DFT results

| Formula | Space group | Case | experiment | Functional | Remark | Result |
|---|---|---|---|---|---|---|
| Sc$_{6}$Ru$_{4}$FeCo | P4/mmm, #123 | 1 + 1 superlattice | - | AM05 | - | magnetic moment 0.1 μB per atom |
| Cu6TiIn | Pmm2 | 1 + 1 superlattice | - | r²SCAN | - | volume 13 Å³ per atom |
| Sc$_{2}$IrCo | Fm$\bar{3}$m, #225 | - | - | PBEsol+DMFT | - | largest lasting moment of a d shell in the paramagnet 0.318 μB; largest instantaneous moment of a d shell 1.442 μB; mass enhancement of the quasiparticles 1.598 |
| NiAs-type titanium(II) selenide | P6$_{3}$/mmc, #194 | - | volume 17.06 Å³/atom (diffraction) | HSE | - | volume 17 Å³ per atom |
| NbSeS | P-3m1 | 2 + 2 superlattice | - | r2SCAN+D3(BJ) | - | volume 21 Å³ per atom |
| FrKAgAuTe$_{2}$ | P$\bar{3}$m1, #164 | 2 + 2 superlattice | - | HSE | doubtful: the gap is so narrow that the bands may be inverted | electron effective mass 0.02 electron masses |
| ordered Hf$_{0.5}$Ti$_{0.5}$Cl$_{3}$ | P$\bar{3}$1m, #162 | - | - | EV93 | doubtful: the k-mesh, or the interpolation on it, may be too coarse | spin polarisation near the Fermi level 63.14 %; largest spin moment on one atom 0.549 μB |
| Te$_{2}$Se | - | freestanding sheet, two layers, parallel, Te over Te | - | rVV10 | doubtful: a label or description may not fit the structure that was computed | electron affinity 5.6 eV |
| HfZrAg$_{2}$Sn$_{4}$ | P4mm, #99 | - | - | PET-OMat-S (machine-learned potential) | - | elastic constant C44 47.45 GPa; highest zone-centre vibration of the computed cell 171.3 cm⁻¹; Poisson's ratio (Hill average) 0.304; longitudinal speed of sound in a polycrystal 3.859 km/s; transverse speed of sound in a polycrystal 2.047 km/s; elastic Debye temperature 243.9 K |
| Hf$_{2}$Ru$_{2}$SiGe | P$\bar{6}$m2, #187 | 1 + 1 superlattice | - | r2SCAN+SOC | - | formation energy -0.6 eV per atom |
| tetragonal barium metatitanate | P4mm, #99 | - | a = 3.992, c = 4.032 Å (tetragonal perovskite), density 6.04 g/cm³ | GGA-PBEsol | - | lattice constant a 3.959 Å; lattice constant c 4.037 Å; density 6.119 g/cm³; mean distance to the nearest neighbour 2.089 Å; mean distance from Ti to its 6 nearest neighbours 1.995 Å |
| CaYSeS | P4mm | 2 + 2 superlattice | - | r²SCAN | - | density of states within about 0.4 eV of the Fermi level 0.288 states/eV per atom |